DFT results

According to GLLB-SC, cubic silicon nitride has a computed band gap of 5.8 eV. Experimentally, Si3N4 (Fd-3m) has a band gap of 4.85 eV (powder, soft X-ray emission and absorption). According to GGA-PBEsol, CaBaS2 (R-3m) has a computed band gap of 1.9 eV. At the HSE06 hybrid DFT level, ordered Hf₀.₂₅Ti₀.₇₅O₂ (Immm, orthorhombic) (+1.5% biaxial strain in the (001) plane) shows a computed band gap of 3.4 eV. At the GW (G0W0@PBE) level, rutile magnesium fluoride (P4₂/mnm, tetragonal) (-1% biaxial strain in the (001) plane) shows a computed band gap of 11.5 eV. In the lab, unstrained MgF2 (P42/mnm) shows a band gap of 12.4 eV (reflectance). According to SCAN, GeSi₂O₆ (C2, monoclinic) has a computed band gap of 4.9 eV. According to GW (G0W0@PBEsol), aluminum niobate (P4̄m2, tetragonal) (at 10 GPa) has a computed band gap of 3.7 eV. According to AM05, molybdenum mononitride (P6₃/mmc, hexagonal) (+3% biaxial strain in the (0001) plane) has a computed band gap of 0.0 eV. In experiments on unstrained MoN (hexagonal, ordered, P63mc), the band gap is 0 eV (a metal, no gap). At the WC level, SbAl (I41/amd) (on the lattice of TiAl) shows a computed band gap of 0.0 eV. Measurements on unstrained SbAl (cubic, F-43m) find a band gap of 1.62 eV (298 K). According to optB86b-vdW, MoReTe₄ (P6̄m2, hexagonal) (at 0.5 GPa) has a computed band gap of 0.0 eV. At the PBE+D3(BJ) level, MgB2Cl8 (P-3m1) shows a computed band gap of 3.5 eV. According to BLYP, CsCl-type IrGa (Pm3̄m, cubic) (on the lattice of IrAl) has a computed band gap of 0.0 eV. At the r2SCAN meta-GGA level, Mo₂CuNiAl₈ (P4/mmm, tetragonal) (-3.6% biaxial strain in the (100) plane, other dimensions held) shows a computed band gap of 0.0 eV.